With SCAN, we obtain for Ca2ZrRuO6 (space group Fm-3m) a DOS near EF (about ±0.2 eV) of 0.577 states/eV per atom and a maximum site-projected spin moment of 0.000 μ_B.
Calculations on Na2LiAlH6 (space group Fm-3m) (-2% uniaxial strain along [110]) with DFT-r2SCAN yield a theoretical direct band gap of 3.489 eV.
With DFT-r2SCAN, we obtain for Zr2CTl MAX phase a DOS near EF (about ±0.2 eV) of 0.280 states/eV per atom, a VRH shear modulus G of 81.79 GPa, a polycrystalline Young's modulus (Hill) of 201.5 GPa, an elastic modulus C11 of 261.9 GPa, an elastic modulus C12 of 69.75 GPa and an elastic modulus C13 of 60.73 GPa.
With DFT-r2SCAN, we obtain for CuAu-I ordered In0.5Ga0.5As (+0.75% biaxial strain in the (001) plane) a strain energy per atom of 0.828 meV per atom and a mean biaxial stress (tension positive) of 0.717 GPa.
With DFT-PBEsol, we obtain for Pb2BiNbO6 (space group Amm2) a conduction-band effective mass of 0.55 m_0.
Calculations on TiSiO4 (space group Cmmm) (+2% uniaxial strain along [001], other dimensions held) with MACE-MPA-0 (machine-learned potential) yield a strain energy per atom of 6.139 meV per atom and a stress along the uniaxial loading direction (positive for tension) of 10.34 GPa.
Calculations on 10H-ZnS (space group P63mc) (started as P63mc) with DFT-PBEsol yield a cell volume per atom of 19.2 Å³ per atom. Experiment gives it a volume of 19.76 Å³/atom (10-layer polytype, diffraction).
Calculations on Al2GaAs3 (space group I-4m2) with PBEsol+D3 yield a lowest Γ-point phonon frequency excluding acoustic modes (imaginary reported as negative) of 76.89 cm⁻¹.
Calculations on K2AuAsCl6 (space group Fm-3m) with PET-MAD-S 1.6 (machine-learned potential) yield a cell volume per atom of 26.9 Å³ per atom.
Calculations on YVCu2Si4 (space group P4mm) with optB88-vdW yield a cell volume per atom of 15.6 Å³ per atom.
Calculations on HfZrTiN3 (space group P3m1) (+1% uniaxial strain along [0001], other dimensions held) with DFT-PBE yield a DOS near EF (about ±0.2 eV) of 0.361 states/eV per atom, a strain energy per atom of 1.366 meV per atom and a stress along the uniaxial loading direction (positive for tension) of 4.103 GPa.
With Stillinger-Weber (force field), we obtain for Hg3ZnS2Se2 (space group Cm) a cell volume per atom of 25.2 Å³ per atom.